First-principles data

Fe2PdNi (P4/mmm) / PBEsol / maximum local spin moment: 3.017 Bohr magnetons
V2CdP4O14 (P-1) / PBE+U / maximum local spin moment: 1.910 Bohr magnetons
W2MnAgO8 (C2/c) / PBE+U / maximum local spin moment: 3.990 Bohr magnetons
V2Ti2Bi2O11 (P1) / PBE+U / maximum local spin moment: 1.050 Bohr magnetons
Mn7Ba2F18 (P-1) / PBE+U / maximum local spin moment: 4.670 Bohr magnetons
YMn4Ni5In2 (P4/mbm) / PBE / maximum local spin moment: 3.170 Bohr magnetons
CdCl2-type CoCl2 (R-3m) / HSE06 / maximum local spin moment: 2.668 Bohr magnetons [lab value: ordered moment 3.1 μB (rhombohedral, for Co, neutron diffraction)]
V3YSrO7 (Cmm2) / PBE+U / maximum local spin moment: 1.860 Bohr magnetons
MnGe2Cr2O6 (Pnnm) / PBE+U / maximum local spin moment: 4.610 Bohr magnetons
MnInO3 (P6_3/mmc), at the lattice parameters of InCoO3 / PBE (remark: doubtful) / maximum local spin moment: 3.377 Bohr magnetons [lab value: unstrained MnInO3 (hexagonal manganite, P63cm): ordered moment 3.25 μB (for Mn, 1.5 K, neutron powder diffraction)]
Mo3TaS5Se3 (P3m1), (0001) biaxial strain, ε_∥ = +3%, ε_⊥ = 0 / r2SCAN+rVV10 (remark: doubtful: the run may have ended in a false, metastable or unconverged electronic or spin state) / maximum local spin moment: 0.005 Bohr magnetons
Al8GaRu3Eu3 (P4/mmm) / PBE+U / maximum local spin moment: 6.670 Bohr magnetons
Ga3VBa2O8 (P2_1) / r2SCAN / maximum local spin moment: 1.800 Bohr magnetons
ZrFeO3 (R-3), at the lattice parameters of MnZrO3 / PBEsol / maximum local spin moment: 3.552 Bohr magnetons
V2Mn2CaO7 (Cmc2_1) / r2SCAN / maximum local spin moment: 4.440 Bohr magnetons
Ca5Ni2VO10 (I4/mmm) / PBE+U / maximum local spin moment: 1.250 Bohr magnetons
GaCrO3 (R32), ε_biax = +0.75% in the (0001) plane / PBEsol / maximum local spin moment: 2.648 Bohr magnetons / total energy per atom referenced to zero strain: 1.176 meV/atom / mean biaxial stress (tension positive): 2.867 GPa
Co3Cr4NaO12 (Im-3) / PBE+U / maximum local spin moment: 2.770 Bohr magnetons
Mg2MnGaO5 (Ima2) / PBE+U / maximum local spin moment: 3.850 Bohr magnetons
Li5EuIn (Pnma) / PBE+U / maximum local spin moment: 6.790 Bohr magnetons
V2Bi2CaO9 (Aea2) / PBE+U / maximum local spin moment: 0.000 Bohr magnetons
Sr3V2O6 (C2/m) / PBE+U / maximum local spin moment: 1.840 Bohr magnetons
MnSbSe2I (C2/m), ↑↓↑↓ spin stacking of (001) planes / PBE / maximum local spin moment: 4.267 Bohr magnetons / ΔE vs. FM start: -36.46 meV per Mn atom
FeCrBr6, two-dimensional structure, biaxial in-plane strain ε = -1.6% / revPBE (remark: not the ground state) / maximum local spin moment: 3.792 Bohr magnetons
PtCo6Mn (P4/mmm), ε_biax = +1.5% in the (100) plane / PBE / maximum local spin moment: 2.129 Bohr magnetons
Na4RuIrO6 (C2) / PBE0@PBE / maximum local spin moment: 1.514 Bohr magnetons
TaVO4 (R-3m) / PBE / maximum local spin moment: 1.902 Bohr magnetons
MnTiSr2O6 (P4/mmm) / HSE06 (remark: not the ground state) / maximum local spin moment: 2.790 Bohr magnetons
NiKNaF4 (I4mm), ε_biax = +2.4% in the (001) plane / PBEsol / maximum local spin moment: 1.694 Bohr magnetons / total energy per atom referenced to zero strain: 4.781 meV/atom / mean biaxial stress (tension positive): 2.588 GPa
CrKO2 (C2/m), ε_biax = +2% in the (100) plane / SCAN / maximum local spin moment: 2.812 Bohr magnetons
Ga2Fe3C (P4_132) / PBE / maximum local spin moment: 1.510 Bohr magnetons
Co3AsO7 (R3m) / r2SCAN / maximum local spin moment: 2.900 Bohr magnetons